DFT results

Calculations on Mn3Pb2O9 (Cc) with PBE+U yield a largest on-site spin moment of 3.790 μ_B. With r2SCAN meta-GGA, we obtain for Pb2MnV6O18 (R3) a largest on-site spin moment of 4.400 μ_B. Calculations on orthorhombic V2PBr (Amm2, No. 38) (at p = 10 GPa) with HSE06 hybrid DFT yield a largest on-site spin moment of 2.015 μ_B. Calculations on orthorhombic NiNa2KO3 (Cmcm, No. 63) with r2SCAN meta-GGA yield a largest on-site spin moment of 1.750 μ_B. With RPBE, we obtain for PbCaFeTaO6 (F-43m) a largest on-site spin moment of 4.069 μ_B. Calculations on a 2D slab of TaZrMoS6 with HSE06 hybrid DFT yield a largest on-site spin moment of 2.099 μ_B. With PBE+U, we obtain for tetragonal Cr3MoSr4O12 (P4/mmm, No. 123) a largest on-site spin moment of 2.850 μ_B. Calculations on MgMn2Se3 (Cmcm) (+3% biaxial strain in the (001) plane) with DFT (PBE) yield a largest on-site spin moment of 4.064 μ_B, an energy difference ΔE with respect to the unstrained lattice of 12.89 meV/atom and an average in-plane normal stress (+ tensile, − compressive) of 3.426 GPa. With HSE06 hybrid DFT, we obtain for orthorhombic BiMnCaBr (Pmm2, No. 25) (remark: not the ground state) a largest on-site spin moment of 4.569 μ_B. With DFT (PBEsol), we obtain for hexagonal GdCl3 a largest on-site spin moment of 6.791 μ_B. Calculations on alpha-MnTe (under biaxial strain of -2% in the (0001) plane) with DFT (PBE) yield a largest on-site spin moment of 4.089 μ_B, an energy difference ΔE with respect to the unstrained lattice of 4.997 meV/atom, an average in-plane normal stress (+ tensile, − compressive) of -1.641 GPa and an average Fermi velocity of 3.303 10⁵ m/s. As measured, unstrained MnTe (NiAs type, P63/mmc) has an ordered moment of 5 μB (for Mn). Calculations on trigonal GdLaO2Te (P3m1, No. 156) with HSE06 hybrid DFT yield a largest on-site spin moment of 6.859 μ_B. With PBE+U, we obtain for hexagonal TaMn3RbO9 (P-6c2, No. 188) a largest on-site spin moment of 3.150 μ_B. With DFT (PBEsol), we obtain for tetragonal MnHfSr2O6 (P4/mmm, No. 123) (at p = 10 GPa) (remark: not the ground state) a largest on-site spin moment of 2.620 μ_B. Calculations on PbCoF5 (P21/c) with PBE+U yield a largest on-site spin moment of 3.240 μ_B. Calculations on tetragonal Mn2OSe (P-4m2, No. 115) with RPBE yield a largest on-site spin moment of 3.982 μ_B. With PBE+U, we obtain for tetragonal VLi5P2O9 (I4/mcm, No. 140) (under biaxial strain of +1% in the (100) plane) a largest on-site spin moment of 1.888 μ_B. With rev-vdW-DF2, we obtain for monoclinic MnBeAsCl (Cm, No. 8) (using the BeMnPCl cell parameters) a largest on-site spin moment of 4.212 μ_B. Calculations on tetragonal Cr4NaF13 (I-4, No. 82) with PBE+U yield a largest on-site spin moment of 2.900 μ_B. With PBE+U, we obtain for orthorhombic RhNiF5 (Cmcm, No. 63) a largest on-site spin moment of 1.850 μ_B. With HSE06 hybrid DFT, we obtain for tetragonal CrN (I4/mmm, No. 139) (at p = 5 GPa) a largest on-site spin moment of 2.660 μ_B. In experiments on CrN (phase not stated) at ambient pressure, the ordered moment is 2.4 μB (for Cr, 77 K). With RPBE, we obtain for monoclinic V2NbHfO8 (C2/m, No. 12) a largest on-site spin moment of 1.453 μ_B. Calculations on monoclinic MnPS3 (C2/m, No. 12) with TASK yield a largest on-site spin moment of 4.418 μ_B. Experimentally, MnPS3 (C2/m) has an ordered moment of 4.43 μB (for Mn, by neutron diffraction). Calculations on siderite (FeCO3) (R-3c, No. 167) (ferromagnetic) with HSE03 yield a largest on-site spin moment of 3.530 μ_B. In experiments on FeCO3 (calcite type, R-3c), the ordered moment is 5 μB (for Fe, neutron diffraction). With r²SCAN+rVV10, we obtain for rhombohedral FeZnC2O6 (R-3, No. 148) a largest on-site spin moment of 3.471 μ_B. With PBE+U, we obtain for hexagonal FeCsF3 (P6_3/mmc, No. 194) a largest on-site spin moment of 3.800 μ_B. Calculations on monoclinic VHfO4 (Pc, No. 7) (under biaxial strain of -3% in the (001) plane) with HSE06 hybrid DFT yield a largest on-site spin moment of 0.992 μ_B. Calculations on K2NiF4 (I4/mmm) (-1.2% biaxial strain in the (001) plane) with DFT (PBEsol) yield a largest on-site spin moment of 1.710 μ_B, an energy difference ΔE with respect to the unstrained lattice of 2.291 meV/atom and an average in-plane normal stress (+ tensile, − compressive) of -1.527 GPa. In the lab, unstrained K2NiF4 (K2NiF4 type, I4/mmm) shows an ordered moment of 2 μB (for Ni). With PBE+U, we obtain for monoclinic Fe5Mn2Li5O12 (C2, No. 5) a largest on-site spin moment of 4.250 μ_B. With DFT (PBE), we obtain for cubic Co2FeW3C (Fd-3m, No. 227) a largest on-site spin moment of 1.950 μ_B. With DFT-LDA, we obtain for orthorhombic Ti2WVO8 (Pmmm, No. 47) a largest on-site spin moment of 0.868 μ_B. Calculations on cubic Pt4LaGd (F-43m, No. 216) with r2SCAN meta-GGA yield a largest on-site spin moment of 6.809 μ_B.